In4PSb3 (space group P-4m2) | SevenNet-0+D3(BJ) (machine-learned potential) | lowest ω_opt(Γ) (< 0 if imaginary) 34.16 cm⁻¹
germanium(IV) nitride (space group No. 159) | PBEsol | lowest ω_opt(Γ) (< 0 if imaginary) 111.4 cm⁻¹ | mean clamped-ion dielectric constant 5.193 | static refractive index n(0) averaged over directions 2.279 | birefringence n∥ − n⊥ relative to the optic axis -0.011; vs experiment: Ge3N4 (Fd-3m): refractive index 2.4 (Brillouin scattering combined with laser ultrasonics)
B3PAs2 (space group No. 44), (100) biaxial strain, ε = +0.8% | PET-MAD-S 1.6 (machine-learned potential) | lowest ω_opt(Γ) (< 0 if imaginary) 183.4 cm⁻¹
NiSi2 (space group Fm-3m), -1.2% biaxial strain in the (001) plane | PBE | lowest ω_opt(Γ) (< 0 if imaginary) 300.6 cm⁻¹
hcp metallic lithium | MEAM (force field) | lowest ω_opt(Γ) (< 0 if imaginary) 128.8 cm⁻¹
molybdenum(IV) sulfide, two-dimensional (2D) nanosheet | WC | lowest ω_opt(Γ) (< 0 if imaginary) 284.1 cm⁻¹
AuLi2AsO4 (space group No. 111) | PBEsol | lowest ω_opt(Γ) (< 0 if imaginary) -109.7 cm⁻¹
Ga2SeS, sheet | PBEsol | lowest ω_opt(Γ) (< 0 if imaginary) 60.41 cm⁻¹
BaMgOS (space group No. 63) | MACE-MPA-0 (machine-learned potential) | lowest ω_opt(Γ) (< 0 if imaginary) -35.33 cm⁻¹
ordered In0.5Al0.5P (space group No. 115), biaxially strained by +1.6% in the (001) plane, cell otherwise fixed | GFN1-xTB (tight binding) | lowest ω_opt(Γ) (< 0 if imaginary) 75.16 cm⁻¹
ordered AlSe0.25S0.75 (space group No. 6) | PBEsol | lowest ω_opt(Γ) (< 0 if imaginary) 64.99 cm⁻¹
Pd3Nb2S8 (space group No. 55) | PBE | lowest ω_opt(Γ) (< 0 if imaginary) 23.12 cm⁻¹
ordered Sn0.5Ge0.25Si0.25 (space group No. 156) | PBE | lowest ω_opt(Γ) (< 0 if imaginary) 39.41 cm⁻¹
Ge2Si (space group No. 119), biaxially strained by +2% in the (001) plane, cell otherwise fixed | GFN1-xTB (tight binding) | lowest ω_opt(Γ) (< 0 if imaginary) 73.48 cm⁻¹
In2GaAlO6 (space group P-6m2), -1% biaxial strain in the (11-20) plane | PBEsol | lowest ω_opt(Γ) (< 0 if imaginary) 87.59 cm⁻¹ | mean clamped-ion dielectric constant 4.199 | static refractive index n(0) averaged over directions 2.049
SnMoSe4 (space group No. 156) | vdW-DF | lowest ω_opt(Γ) (< 0 if imaginary) -72.94 cm⁻¹
vacancy-ordered double perovskite rubidium hexachlorotitanate | PET-OMat-S (machine-learned potential) | lowest ω_opt(Γ) (< 0 if imaginary) 20.77 cm⁻¹
h-scandium mononitride | PET-OMAD-S+D3(BJ) (machine-learned potential) | lowest ω_opt(Γ) (< 0 if imaginary) 279.9 cm⁻¹
ordered Ga0.25Al0.75As (space group No. 38), uniaxial [100] strain of +3%, laterally clamped | r2SCAN+D3(BJ)-ATM | lowest ω_opt(Γ) (< 0 if imaginary) 71.33 cm⁻¹
BaPbGe2O6 (space group No. 123) | PBEsol | lowest ω_opt(Γ) (< 0 if imaginary) 51.66 cm⁻¹
ZnGeH6 (space group No. 74) | PET-OMat-S (machine-learned potential) | lowest ω_opt(Γ) (< 0 if imaginary) -331.4 cm⁻¹
Ti2Pb3C3Sn2 (space group R3m) | SevenNet-l3i5 (machine-learned potential) | lowest ω_opt(Γ) (< 0 if imaginary) -39.58 cm⁻¹
MoSeTe (space group P-3m1), -3.6% biaxial strain in the (0001) plane, other dimensions held | PBE+D3(BJ) | lowest ω_opt(Γ) (< 0 if imaginary) 35.83 cm⁻¹
ordered Cd0.5Hg0.5S (space group No. 156), biaxially strained by +1.5% in the (0001) plane, cell otherwise fixed | PET-OMAD-S (machine-learned potential) | lowest ω_opt(Γ) (< 0 if imaginary) 30.35 cm⁻¹